First-principles data

- hexagonal Sr3SbBO3 [P63/mmc, hexagonal]: DFT-HSE06 HSE06 lattice thermal conductivity in the a direction at 300 K from the phonon BTE 2.57 W/m·K, κ_L along b at 300 K (BTE, HSE06) 2.57 W/m·K, lattice thermal conductivity along the c axis at 300 K (BTE, HSE06) 2.53 W/m·K, phonon MFP at 50% of cumulative κ_L at 300 K from the HSE06 Boltzmann transport equation 21.4 nm, average lattice thermal conductivity without isotope scattering at 300 K from the Boltzmann transport equation using HSE06 2.61 W/m·K, τ_4ph⁻¹/τ_tot⁻¹ for heat-carrying phonons at T = 300 K (HSE06, Boltzmann equation) 8.6 %
- tetragonal CsBe4P3 [P4/mmm, tetragonal]: derived from AMSET without the carriers' screening of phonons (r2SCAN's bands fitted to HSE06's, with spin-orbit coupling), and from the phonons' Boltzmann equation (r2SCAN+rVV10) dimensionless figure of merit at 900 K, optimised over electron concentration, with the phonon thermal conductivity scaled from 300 K 0.329
- Sc3C [C2/m]: DFT-r2SCAN (remark: the magnetic order is undecided) maximum atomic magnetic moment μ_max 0.09 μ_B, magnetization 0.10 T, absolute DOS spin polarization at E_F 33 %, ferromagnetic stabilization energy relative to the lowest competing magnetic order 3 meV per magnetic atom
- rhombohedral Li3Sc5O8 [R-3m, rhombohedral], (01-15) face: DFT-r2SCAN γ_surf 1.2 J/m2
- K2Zn3O4 [C2/c]: DFT-HSE06 lattice thermal conductivity along the most conductive direction at 300 K from the Boltzmann transport equation with HSE06 3.35 W/m·K
- tetragonal ordered Ba0.5Sr0.5ZrO3 [P4/mmm, tetragonal], (001) face: DFT-r2SCAN γ_surf 1.1 J/m2
- Nb2B3 [Cmcm]: DFT-r2SCAN phonon-limited resistivity at 300 K along the most conductive direction (r2SCAN, with any spin-orbit correction) 9.11 μΩ cm
- orthorhombic Zn2PtO4 [Imma, orthorhombic]: Kwant, on bands from HSE06 with spin-orbit coupling (remark: or more, for an indirect gap, without phonons) zero-bias tunnelling resistance-area product R_0A 5 log₁₀ of Ω cm²
- Sr3Ni2O5 [Immm]: r2SCAN+U E_form -2.2 eV per atom
- Y2Cu2In [P4/mbm]: r2SCAN, for the best-conducting or the mean polarisation (remark: above a zero of ε1 at 2.13 eV that is too damped to count) energy ħω_pl of the lowest plasma resonance (highest-conductivity or mean polarisation) 13.09 eV
- cubic germanium monotelluride [Fm-3m, cubic], NM calculation: rev-vdW-DF2 volume 27 A^3/atom [experimental value: GeTe (Fm-3m): volume = 27.27 Å³/atom (diffraction)]
- zinc-blende cadmium(II) sulfide [F-43m, cubic]: r2SCAN's bands fitted to HSE06's (with spin-orbit coupling) energy gap E_g of the band structure used, at the HSE06+SOC level 2.12 eV
- trigonal Bi4MgTe7 [P-3m1, trigonal]: HSEsol calculated band gap 0.9 eV
- tetragonal Ca4GdSe5 [I4/mmm, tetragonal]: DFT-r2SCAN mean free path above which phonons carry half of the heat at 300 K (Boltzmann transport, r²SCAN) 44.1 nm, 4-phonon to total scattering rate ratio for heat-carrying modes (phonon BTE, r2SCAN, 300 K) 11.7 %
- CaGa2Al2 [I4/mmm]: DFT-r2SCAN √⟨v_F²⟩ 7.35 10⁵ m/s, ħω_p,a 5.16 eV, plasma frequency for light polarized along b 5.16 eV, plasma frequency along the c axis 3.11 eV
- tetragonal Pd7InAs2 [I4/mmm, tetragonal], (118) face: r2SCAN+rVV10 E_vac − E_F 4.9 eV
- NaC6O3N3H15Br [P31c]: HSE06+D3 calculated min. direct gap 5.87 eV, calculated density 1.91 g/cm3, energy relative to competing phases 130 meV/atom
- orthorhombic BaCdF4 [Cmc21, orthorhombic]: r2SCAN+rVV10 E_form -3.3 eV per atom
- tetragonal Ba4Mo3O10 [I4/mmm, tetragonal]: r2SCAN+U shear modulus G 58 GPa, elastic modulus 152 GPa
- orthorhombic CuBSeS [I212121, orthorhombic]: DFT-r2SCAN volume 15 A^3/atom
- monoclinic Co3(C2O4)(SeO3)2 [C2/m, monoclinic]: r2SCAN+rVV10 bulk modulus K 82 GPa
- tetragonal LaSc4Cu5 [P4/mmm, tetragonal]: DFT-r2SCAN magnetic moment 0.0 μ_B/atom
- BaLaSi2 [Cmcm]: DFT-r2SCAN magnetic moment 0.0 μ_B/atom
- 15R-ZnS [R3m]: HSE06+D3 calculated band gap 3.5 eV [experimental value: ZnS (phase not stated): band gap = 3.6 eV (300 K)]